First-principles data

According to DFT (r2SCAN), ZnGa2O4 (R-3) has an a-axis lattice thermal conductivity at 300 K (r2SCAN, phonon BTE) of 5.64 W/(m K), a κ_lat,b (300 K, BTE, r2SCAN) of 5.64 W/(m K), a c-axis phonon thermal conductivity κph at T = 300 K (Boltzmann transport equation, r²SCAN meta-GGA) of 11.77 W/(m K), a phonon mean-free-path at a normalised accumulated thermal conductivity of 0.5 at 300 K (Peierls–Boltzmann equation, r²SCAN) of 48.1 nm, a r2SCAN-BTE orientationally averaged lattice thermal conductivity at 300 K in the isotopically pure limit of 7.76 W/(m K) and a proportion of heat-carrying phonon scattering due to four-phonon interactions in an r2SCAN BTE calculation at 300 K of 9.0 %. As measured, ZnGa2O4 (Fd-3m) has a thermal conductivity of 22.9 W/(m K) (single crystal, 295 K, 2-omega method). As measured, ZnGa2O4 (spinel, Fd-3m) has a thermal conductivity of 22.1 W/(m K) (single crystal, 298 K).

According to r2SCAN+rVV10, AgCd2AlSe4 (I-42m) has an a-axis lattice thermal conductivity at 300 K (r2SCAN, phonon BTE) of 1.61 W/(m K), a κ_lat,b (300 K, BTE, r2SCAN) of 1.61 W/(m K), a c-axis phonon thermal conductivity κph at T = 300 K (Boltzmann transport equation, r²SCAN meta-GGA) of 1.67 W/(m K), a phonon mean-free-path at a normalised accumulated thermal conductivity of 0.5 at 300 K (Peierls–Boltzmann equation, r²SCAN) of 78.2 nm, a r2SCAN-BTE orientationally averaged lattice thermal conductivity at 300 K in the isotopically pure limit of 1.64 W/(m K) and a proportion of heat-carrying phonon scattering due to four-phonon interactions in an r2SCAN BTE calculation at 300 K of 34.4 %.

According to DFT (r2SCAN), CsRb3Ir4Ta4O24 (P312) (remark: without scattering by spins) has an a-axis lattice thermal conductivity at 300 K (r2SCAN, phonon BTE) of 2.22 W/(m K), a κ_lat,b (300 K, BTE, r2SCAN) of 2.22 W/(m K), a c-axis phonon thermal conductivity κph at T = 300 K (Boltzmann transport equation, r²SCAN meta-GGA) of 0.48 W/(m K), a r2SCAN-BTE orientationally averaged lattice thermal conductivity at 300 K in the isotopically pure limit of 1.64 W/(m K) and a lattice thermal conductivity along the most conductive direction at 300 K (BTE, r2SCAN) of 2.22 W/(m K).

According to DFT (r2SCAN), InAlO3 (Pnma) has an a-axis lattice thermal conductivity at 300 K (r2SCAN, phonon BTE) of 10.26 W/(m K), a κ_lat,b (300 K, BTE, r2SCAN) of 21.19 W/(m K), a c-axis phonon thermal conductivity κph at T = 300 K (Boltzmann transport equation, r²SCAN meta-GGA) of 12.67 W/(m K), a phonon mean-free-path at a normalised accumulated thermal conductivity of 0.5 at 300 K (Peierls–Boltzmann equation, r²SCAN) of 107.2 nm, a r2SCAN-BTE orientationally averaged lattice thermal conductivity at 300 K in the isotopically pure limit of 14.73 W/(m K) and a proportion of heat-carrying phonon scattering due to four-phonon interactions in an r2SCAN BTE calculation at 300 K of 3.3 %.